At the PET-OMat-S (machine-learned potential) level, ordered Sn₀.₅Ge₂.₅N₄ (R3̄m) ([11̄00] axis strained uniaxially by +1%) shows a V/N of 10.9 Å³ per atom.
According to GFN1-xTB (tight binding), tungstenite (WS₂) (P6₃/mmc) (remark: doubtful: it relaxed to a cell whose proportions differ from the given one's by over 8%) has an energy relative to the R3̄m phase of -265.3 meV/atom.
At the DFT-PBE level, TaRu (P4/mmm) (+1% biaxial strain in the (001) plane) shows a unit cell dimension a of 3.090 Å, a c-axis length of 3.380 Å, a volumetric mass density of 14.51 g/cm3, an average nearest-neighbor distance ⟨dNN⟩ of 2.762 Å, a shortest bond length from Ta to its first coordination sphere of 2.762 Å and a distance from tantalum to the furthest atom in its first coordination sphere of 3.380 Å. Experiment gives unstrained TaRu (L1_0, P4/mmm) a density of 14.83 g/cm³. Experiment gives unstrained TaRu (P4/mmm) a = 3.155, c = 3.206 Å (diffraction).
At the DFT-PBE level, NiPtCo₂ (Pmmm) (lattice parameters set to Co₂PtPd values) shows a density of electronic states g(E) within roughly 0.2 eV on either side of the Fermi level of 1.206 states/eV per atom, a mean Fermi speed of 2.680 10⁵ m/s, a spin polarisation in the vicinity of the Fermi level of -72.97 % and a maximum atom-resolved spin moment of 1.905 μB.
At the PET-OMat-S+D3(BJ) (machine-learned potential) level, Mg8S4Se3Te (P3m1) (+2.25% biaxial strain in the (0001) plane) shows an E(ε) − E(0) of 6.616 meV/atom and an average in-plane stress (tensile positive) of 1.846 GPa.
At the DFT-r2SCAN level, Nb₃Sr₂BaO₉ (P3̄m1) shows a V/N of 13.4 Å³ per atom.
At the DFT (LDA) level, ordered Si₀.₂₅Ge₀.₇₅ (P3m1) shows a V/N of 21.6 Å³ per atom.
According to WC, Nb₄ZrC₂N₃ (R3m) (remark: doubtful: it includes the strain energy of another functional's geometry) has a formation energy from the elements of -1.09 eV/atom.
According to DFT-r2SCAN, NiAgSb₂ (P3̄m1) has a density of electronic states g(E) within roughly 0.2 eV on either side of the Fermi level of 0.350 states/eV per atom and a mean Fermi speed of 7.398 10⁵ m/s.
At the DFT-PBEsol level, Ni₂TbB₂C (I4/mmm) shows a formation energy from the elements of -0.56 eV/atom.
According to MACE-MPA-0 (machine-learned potential), ordered Mg₀.₇₅Zn₀.₂₅S (P3m1) has a V/N of 22.4 Å³ per atom.
At the DFT-r2SCAN level, Mg2Zn2Si4P3N5 (P1) (-1% uniaxial strain along [100]) shows a calculated min. direct gap of 2.223 eV.
At the DFT-PBE level, Co₂FeS₄ (C2/m) (lattice parameters set to FeCo₂Se₄ values) shows a density of electronic states g(E) within roughly 0.2 eV on either side of the Fermi level of 0.776 states/eV per atom, a spin polarisation in the vicinity of the Fermi level of -42.97 % and a maximum atom-resolved spin moment of 2.943 μB.
According to DFT-PBE, Li₂O (Pn3̄m) has a volumetric mass density of 1.366 g/cm3, an average nearest-neighbor distance ⟨dNN⟩ of 1.807 Å, a unit cell dimension a of 4.173 Å and an average Li-site bond length (2 nearest neighbors) of 1.807 Å. In experiments on Li2O (Fm-3m), the density is 2013 kg/m³, or 2.013 g/cm³ (298 K).
According to DFT-PBEsol, RhMnLiO₄ (Imma) ([100] axis strained uniaxially by +2%) has a calculated band gap of 0.39 eV.
At the DFT-r2SCAN level, Ge₄InBi₃Te₁₀ (Pm) shows a V/N of 33.2 Å³ per atom.
At the DFT-PBEsol level, SnHgAu₂Se₄ (I4̄2m) shows a V/N of 27.2 Å³ per atom.
According to MACE-MPA-0 (machine-learned potential), NaCu3HfSe4 (P-43m) has a formation energy from the elements of -0.71 eV/atom.
According to EAM (force field), CoCuAl (Imma) has a V/N of 13.7 Å³ per atom.
According to DFT-PBE, Cd₃SeTe₂ (Cm) ([001] axis strained uniaxially by -0.5%) has an electron effective mass m* of 0.06 m_0.
At the DFT-r2SCAN level, InYBa₂Se₅ (Cmc2₁) shows an electron effective mass m* of 0.25 m_0.
At the DFT-r2SCAN level, Mo₂W (P3̄m1) ((0001) in-plane biaxial strain of +3.6%) shows a unit cell dimension a of 4.632 Å, a c-axis length of 2.659 Å, a volumetric mass density of 12.63 g/cm3, an average nearest-neighbor distance ⟨dNN⟩ of 2.659 Å, a shortest bond length from Mo to its first coordination sphere of 2.659 Å and a distance from molybdenum to the furthest atom in its first coordination sphere of 2.820 Å.
At the DFT-PBE level, ordered In₀.₇₅Al₀.₂₅P (Amm2) ([010] axis strained uniaxially by +1%) shows a calculated band gap of 0.88 eV. When In0.75Al0.25P (alloy, P63mc) is measured, the band gap is 2.05 eV (nanostructure, 300 K, cathodoluminescence).
According to MACE-MPA-0 (machine-learned potential), Ni₂PtCoFe₄ (P4/mmm) has a formation energy from the elements of 0.00 eV/atom.